First-principles data

| Formula | Symmetry | Case | expt. | Method | Volume [Å³/atom] |
|---|---|---|---|---|---|
| HfSnO4 | Cmmm | at 5 GPa | - | DFT (PBE) | 12.3 |
| TaNb3P4 | Pmm2 | - | - | MACE-MPA-0 (machine-learned potential) | 15.5 |
| Rb4Sb3Br3 | Cm | - | - | DFT (PBE) | 43.2 |
| Ge2Ga2Te5 | P-3m1 | biaxial ε∥ = +3%, (0001) plane | - | rev-vdW-DF2 | 27.5 |
| MgZnTe2 | P-4m2 | - | - | PET-MAD-S 1.6 (machine-learned potential) | 31.0 |
| Ti3Nb3Al2C4 | P-3m1 | - | - | SevenNet-l3i5 (machine-learned potential) | 13.2 |
| Ti2V2Si3Ge | Pmmm | - | - | DFT (PBEsol) | 13.8 |
| AlCu | P4/mmm | - | AlCu (C2/m): volume = 14.03 Å³/atom (diffraction) | PET-OMAD-S (machine-learned potential) | 13.0 |
| PtNiGeSi | Pmc21 | +3% [001] uniaxial strain | - | PET-MAD-S 1.6 (machine-learned potential) | 14.3 |
| Si2TeS3 | C2 | - | - | DFT (PBE) | 26.5 |
| TbWFe11 | Imm2 | - | - | DFT (PBE) | 13.0 |
| TiSiO4 | P2 | - | - | LDA+U | 16.4 |
| TiTaNb2Co4 | Amm2 | - | - | PET-MAD-S 1.6 (machine-learned potential) | 13.6 |
| BiSb3Te6 | R3m | biaxial ε∥ = -4.5%, (0001) plane | - | DFT (LDA) | 30.5 |
| MgO | P42/mnm | +2% [001] uniaxial strain | unstrained MgO (Fm-3m): volume = 9.34 Å³/atom (diffraction) | SevenNet-l3i5+D3(BJ) (machine-learned potential) | 12.4 |
| L10 PdPt | - | - | - | MACE-MPA-0 (machine-learned potential) | 15.4 |
| SbB5N6 | P3m1 | - | - | PBE+D3(BJ) | 10.9 |
| wurtzite GaSb | P63mc | - | - | DFT (r2SCAN) | 28.8 |
| MoAsF | R3m | - | - | MACE-MPA-0+D3(BJ) (machine-learned potential) | 19.6 |
| 4H hexagonal Ag | - | - | volume = 18.04 Å³/atom (diffraction) | optB88-vdW | 18.3 |
| PdMn | Pm-3m | at 10 gigapascals | PdMn (Pm-3m) at ambient pressure: volume = 15.63 Å³/atom (diffraction) | PET-OMat-S (machine-learned potential) | 14.3 |
| Lu2SbBi | R-3m | - | - | PET-OMat-S (machine-learned potential) | 29.4 |
| PtSe | Fm-3m | - | - | PET-OMAD-S (machine-learned potential) | 17.7 |
| BaFe2S3 | Cmcm | - | volume = 21.70 Å³/atom (diffraction) | DFT (PBE) | 20.1 |